Computed values

Crystal, Symmetry, Case, Theory, Remark, Result, lab value
SrAl₂, Fd-3m, on the lattice of CaAl2, DFT-PBEsol, -, average nearest-neighbour interatomic distance 2.972 Å; average Sr-site bond length (16 nearest neighbors) 3.332 Å, -
Cu₁₅Al₄, P4/mmm, -, DFT (LDA), -, atomic volume 11.8 Å³ per atom, -
ordered FeGe₀.₂₅Si₀.₇₅, R3, -, SCAN, -, computed Eg (direct) 0.396 eV, -
CdS₂, Pa-3, on the lattice of ZnS2, PET-MAD-S 1.6 (machine-learned potential), -, B0 149 GPa, -
ordered CuZnAs₀.₂₅P₀.₇₅, P-43m, -, SevenNet-0 (machine-learned potential), without LO-TO splitting, top zone-centre optical mode 272 1/cm, -
Fe₄Co₂PtNi, C2/m, +1% biaxial strain in the (001) plane, EAM (force field), -, "energy relative to the unstrained structure 2.105 meV per atom; average in-plane normal stress (+ tensile, − compressive) 2.846 GPa", -
SnPb3Se4, Cmmm, +1.5% biaxial strain in the (001) plane, DFT-PBE, -, "energy relative to the unstrained structure 3.074 meV per atom; average in-plane normal stress (+ tensile, − compressive) 1.216 GPa", -
H4MnO2Cl2, C2/m, -, DFT-PBEsol, not the ground state, density 2.327 g/cm3; average nearest-neighbour interatomic distance 1.367 Å; lattice constant a 7.573 Å; unit-cell edge length b 8.505 Å; c 3.664 Å; cell angle beta (conventional cell) 101.8 °, "density = 2.272 g/cm³ (pycnometry), a = 7.406, b = 8.803, c = 3.688 Å (298 K, X-ray powder diffraction, on the paper's own axes)"
NbWMoSi6, Fmm2, +1.2% biaxial strain in the (001) plane, DFT-r2SCAN, -, longest Nb–neighbour distance in the first coordination sphere 2.683 Å; out-of-plane strain ε⊥ for the (001) orientation -0.379 %, -
24R-SiC, R3m, +3.6% shear strain between [0001] and [1-100], DFT (LDA), -, hole effective mass (harmonic mean over directions) 0.605 m₀; energy relative to the unstrained structure 6.773 meV per atom; shear stress component 5.877 GPa, unstrained SiC (phase not stated): hole mass = 1 m_e (mean value)
VTaGe₄, Pmc2₁, -1% uniaxial strain along [001], SevenNet-0 (machine-learned potential), -, atomic volume 16.3 Å³ per atom, -
RbFe₂O₆, Fd-3m, -, PET-OMat-S (machine-learned potential), -, frequency of the lowest Γ-point optical mode (negative values denote imaginary frequencies) 93.91 1/cm, -
VS₂, -, 2D sheet, DFT-PBEsol, -, lattice constant a 3.129 Å; average nearest-neighbour interatomic distance 2.339 Å; z_max − z_min of the atomic positions 2.974 Å; smallest first-neighbour distance of vanadium 2.339 Å; longest V–neighbour distance in the first coordination sphere 2.339 Å, -
In₁₀GaGe, C2, -, DFT-PBE, -, computed band gap 0.00 eV, -
B₂NP, P3m1, -, DFT-PBEsol, -, lattice constant a 2.883 Å; c 14.37 Å; density 3.206 g/cm3; average nearest-neighbour interatomic distance 1.691 Å, -
HfVCN, R3m, -, PET-OMat-S (machine-learned potential), -, elastic stiffness c44 145.8 GPa; Poisson's ratio from the Hill-averaged bulk and shear moduli 0.253; aggregate compressional wave velocity VP 6.635 km s⁻¹; transverse sound velocity vt of the polycrystalline aggregate 3.817 km s⁻¹; elastic-constant Debye temperature TD 575.5 K, -